Computed values

Crystal & Symmetry & Case & Theory & Atomic volume [Å^3/atom] & lab value \\
\hline
Ta$_3$Zn & #223 & - & BEEF-vdW & 17.4 & - \\
Ga$_5$Al$_2$P$_3$Sb$_4$ & #160 & - & HSE12s+SOC & 25.1 & - \\
CsKLi$_2$S$_2$ & #99 & - & MACE-MPA-0 (machine-learned potential) & 24.6 & - \\
scandium fluoride (ScF$_3$) & #164 & - & PET-MAD-S 1.6 (machine-learned potential) & 12.0 & ScF3 (Pm-3m): volume = 16.15 Å³/atom (300 K, diffraction) \\
indium bismuthide (InBi) & #216 & - & r²SCAN & 38.6 & InBi (P4/nmm): volume = 29.88 Å³/atom (diffraction) \\
Zn$_5$MgS$_6$ & #12 & - & SevenNet-0 (machine-learned potential) & 16.9 & - \\
MgY$_3$O & #221 & - & LDA & 21.1 & - \\
molybdenum phosphide (MoP) & #63 & - & PBEsol & 13.7 & MoP (P-6m2): volume = 14.35 Å³/atom (diffraction) \\
ordered Mg$_{0.5}$Zn$_{0.5}$O & #65 & - & rigid-ion Morse (force field) & 12.4 & - \\
CaCuRuGe$_2$ & #119 & - & MACE-MPA-0 (machine-learned potential) & 17.9 & - \\
ruthenium(IV) oxide (RuO$_2$) & #136 & +0.5% uniaxial strain parallel to [100] & r²SCAN & 10.4 & unstrained RuO2 (P42/mnm): volume = 10.45 Å³/atom (diffraction) \\
HgZnSeS & #9 & +1.2% uniaxial strain parallel to [010] & Stillinger-Weber (force field) & 24.0 & - \\
Cd$_5$Cu & #123 & - & r²SCAN & 19.6 & - \\
orthorhombic bismuth metasilicate & #36 & - & HSE06 & 14.1 & - \\
Fr$_2$MoAuI$_6$ & #225 & - & r²SCAN & 40.3 & - \\
Sc2Te & I4/mmm & - & PBEsol & 21.9 & - \\
CsO$_4$Br & #216 & - & r²SCAN & 22.4 & CsO4Br (I41/amd): volume = 20.42 Å³/atom (diffraction) \\
TaNb$_5$S$_6$ & #162 & - & HSE06 & 15.2 & - \\
ScCoIr$_2$B$_2$ & #66 & -2% isotropic strain within the (010) plane & r2SCAN+SOC & 11.7 & - \\
AgC₂SeSO₆F₆ & P1 & - & HSE06+D3(BJ) & 14.6 & - \\
L12 TiRh$_3$ & - & -3% uniaxial strain parallel to [001] & PBEsol & 13.6 & unstrained TiRh3 (Pm-3m): volume = 13.96 Å³/atom (diffraction) \\
ordered Mg$_{0.25}$Zn$_{0.75}$Se & #215 & - & r²SCAN & 23.6 & - \\
Lu$_2$PbI$_2$ & #166 & -1.5% isotropic strain within the (0001) plane & optB88-vdW & 34.1 & - \\
Zn$_6$TaV$_3$O$_{16}$ & #8 & - & r²SCAN & 11.3 & - \\
zinc molybdate (ZnMoO$_4$) & #88 & 12 GPa & PBEsol & 9.9 & ZnMoO4 (P-1) at ambient pressure: volume = 14.27 Å³/atom (diffraction) \\
GaSbSSe$_2$ & #156 & - & optPBE-vdW & 24.9 & - \\
Cu$_2$Tl$_2$Se$_3$S & #5 & 4 GPa & SevenNet-l3i5 (machine-learned potential) & 23.8 & - \\
Al4PAs3 & R3m & at 4 GPa & PBEsol & 21.2 & - \\
CsInSe & Cmcm & - & HISS & 36.0 & - \\
V$_5$Ge & #65 & 5 GPa & PBEsol & 12.7 & - \\
CdHg$_3$ZnTe$_5$ & #160 & - & PBEsol & 33.1 & - \\
lithium tetraselenophosphate (Li$_3$PSe$_4$) & #215 & - & LDA & 28.2 & - \\